First-principles data

Q: What does r²SCAN give for orthorhombic Bi2Se3 (Pnma)?
A: The lattice constant a is 12.36 Å, the lattice constant b is 4.136 Å, the lattice constant c is 11.63 Å, the density is 7.321 g/cm³, the mean distance to the nearest neighbour is 2.769 Å and the shortest distance from Se to its first shell of neighbours is 2.714 Å.
Experimentally, it has a = 11.83, b = 4.09, c = 11.62 Å (diffraction, on the paper's own axes). Experimentally, Bi2Se3 (paraguanajuatite, R-3m) has a density of 7.68 g/cm³ (single crystal).

Q: What does HSE give for trigonal NaSrRhF6 (P312)?
A: The calculated band gap is 4.68 eV.